Simulation summary

At the HSE06@PBE level, the (110) surface of zinc-blende ZnS (space group F-43m) (11.6 Å film) shows a CBM depth below vacuum of 3.34 eV. Measurements on the (110) surface of ZnS (F-43m) find an electron affinity of 3.8 eV ((110) face, photoemission ionisation energy minus band gap).

At the SCAN level, Zn4TeSeS2 (space group P-42m) shows a ΔH_f of -0.76 eV/atom.

According to WC, magnesium titanium trioxide (MgTiO3) (space group C2/m, monoclinic) (remark: doubtful) has a m_e* of 5.21 m₀.

According to SCAN, the point defect Ni(Co) (6-fold site) in cobaltosic oxide (Co3O4) (space group I41/amd, tetragonal) (1 in 12) has a largest local spin magnetic moment μ_spin of 2.601 μ_B.

At the GGA-PBEsol level, a sheet of BiSb3O4Br4 (remark: doubtful) shows an ionisation energy of 6.53 eV.

At the HSE06@PBE level, a freestanding sheet of Zn2GeP2Cl2 (space group C2, monoclinic) (1 layer) (remark: doubtful) shows a CBM depth below vacuum of 3.48 eV.

According to optB88-vdW, a freestanding sheet of WSSe (space group Cm, monoclinic) (1 layer) has a computed VBM–CBM gap of 1.73 eV. When WSSe (P3m1) is measured, the optical gap is 1.84 eV (film, 1 layer, photoluminescence band centre).

According to PET-MAD-S 1.6 (machine-learned potential), TaSe2 (space group P63/mmc) (remark: doubtful: it includes the strain energy of another functional's geometry) has a ΔH_f of -0.91 eV/atom.

At the r²SCAN level, Zr3HfSe7S (space group C2, monoclinic) shows a V/N of 26.4 Å³ per atom.

According to GGA-PBEsol, PtAl4 (space group I4/m) has a near-Fermi-level density of states (DOS, window half-width ≈ 0.2 eV) of 0.377 states/eV per atom.

According to r²SCAN, a Ru2N(11-20) slab (space group R-3m, rhombohedral) (5.5 Å film) has a near-Fermi-level density of states (DOS, window half-width ≈ 0.2 eV) of 0.790 states/eV per atom.

At the LDA level, a Cu4Pt(10-11) slab (space group R-3m, rhombohedral) (4.5 Å film) shows a γ_surf of 2.09 J/m2.

According to GGA-PBE, Co substituting for Li (site 1 of 3) in Li4H3O3Br (space group P21/m) (12.5% Co) has a M_tot per cell of 2 μ_B and a largest local spin magnetic moment μ_spin of 1.801 μ_B.

At the GGA-PBEsol level, Heusler Co2FeGe (remark: doubtful) shows a near-Fermi-level density of states (DOS, window half-width ≈ 0.2 eV) of 0.889 states/eV per atom and a spin polarisation of the electronic states near the Fermi level of -56.70 %.

At the rigid-ion Morse (force field) level, β-quartz germanium(IV) oxide shows a V/N of 17.1 Å³ per atom. Measurements on GeO2 (P42/mnm) find a volume of 9.22 Å³/atom (diffraction).

According to GGA-PBE, Mg2Ga3AlO8 (space group Cm) has an a of 10.22 Å, a lattice parameter b of 5.917 Å, a unit cell dimension c of 5.913 Å and a conventional unit cell angle β of 125.3 degrees.

According to HSE06@PBE, the (11-20) surface of GaAl2P2As (space group P3m1) (5.9 Å film) has an ionisation energy of 5.90 eV.

According to r²SCAN, TaNbC2 (space group R-3m) has a V/N of 11.2 Å³ per atom.

At the PW91 level, the (10-10) surface of Al2InGa3Sb6 (space group P31m) (13.1 Å film) (remark: doubtful: it includes the strain energy of another functional's geometry) shows a γ_surf of 0.45 J/m2.

At the r2SCAN+rVV10 level, the point defect Hf(Zr) in Zr2CN (space group R-3m, rhombohedral) (1 in 14) shows a near-Fermi-level density of states (DOS, window half-width ≈ 0.4 eV) of 0.235 states/eV per atom.

According to r²SCAN, a freestanding sheet of Zr8S12TeSe3 has a CBM depth below vacuum of 5.26 eV.

According to PW91, a MoSi2-type AlAu2(001) slab (space group I4/mmm, tetragonal) (17.4 Å film) has a work function Φ of 4.60 eV.

According to GGA-PBEsol, a Ti2AlKO6(110) slab (space group Amm2, orthorhombic) (4.3 Å film) has a computed smallest direct gap of 3.248 eV.

At the GGA-PBEsol level, Sn2ZrPbO8 (space group Cmm2, orthorhombic) shows a ΔH_f of -1.97 eV/atom.